DFT results

Na in Fm-3m
functional: PBE+D3(BJ)
mean atomic volume: 33.4 A^3/atom
experimental value: Na (Im-3m): volume = 37.71 Å³/atom (5 K, diffraction)

Hf3SiO8 in Cmmm
functional: CHGNet 0.3.0 (machine-learned potential)
mean atomic volume: 11.4 A^3/atom

rock-salt CaS in Fm-3m, (001)-plane biaxial strain: +0.75%
functional: optB88-vdW
mean atomic volume: 23.2 A^3/atom
experimental value: unstrained CaS (Fm-3m): volume = 23.03 Å³/atom (diffraction)

AuMn in Pm-3m
functional: r2SCAN
remark: not the ground state
mean atomic volume: 16.5 A^3/atom

PdS₆Ta₂ in C2/m, under uniaxial strain of -1.5% in the [010] direction
functional: PBE+D3(BJ)
mean atomic volume: 18.5 A^3/atom
experimental value: unstrained PdS6Ta2 (C2/m): volume = 19.25 Å³/atom (diffraction)

MnFe2Ni5 in C222
functional: PBEsol
mean atomic volume: 10.9 A^3/atom

KAg2AsO4 in I-42m
functional: SevenNet-l3i5 (machine-learned potential)
mean atomic volume: 16.2 A^3/atom
experimental value: volume = 15.42 Å³/atom (293 K, diffraction)

S₂W in P2₁/c, under uniaxial strain of -1% in the [001] direction
functional: PET-OMAD-S (machine-learned potential)
mean atomic volume: 16.6 A^3/atom
experimental value: unstrained S2W (R3m): volume = 17.74 Å³/atom (diffraction)

Li₆O₄Zn in P4₂/nmc, (001)-plane biaxial strain: +1%
functional: PET-OMAD-S (machine-learned potential)
mean atomic volume: 9.0 A^3/atom

ordered In₀.₈Al₀.₂As in I-4m2, under uniaxial strain of -0.8% in the [100] direction
functional: MACE-MPA-0 (machine-learned potential)
mean atomic volume: 28.2 A^3/atom

CrFeB8 in P2/m, -2.4% biaxial strain in the (001) plane
functional: MACE-MPA-0 (machine-learned potential)
mean atomic volume: 7.0 A^3/atom

AgAu₂CuSn₂ in Cmcm, (001)-plane biaxial strain: +2.4%
functional: PBEsol
mean atomic volume: 19.3 A^3/atom

HfTiV2O8 in Cmm2, -1.2% uniaxial strain along [100]
functional: PBE
mean atomic volume: 10.9 A^3/atom

In₂N₄ScY in P3m1, (11-20)-plane biaxial strain: +3%
functional: r2SCAN
mean atomic volume: 16.3 A^3/atom

ordered Sn₀.₅Ge₀.₅ in C2/m, (010)-plane biaxial strain: +4.5%
functional: PBE
mean atomic volume: 24.0 A^3/atom

wurtzite GaN in P6₃mc, (11-20)-plane biaxial strain: +3%
functional: GFN1-xTB (tight binding)
mean atomic volume: 13.5 A^3/atom
experimental value: unstrained GaN (P63mc): volume = 11.52 Å³/atom (diffraction)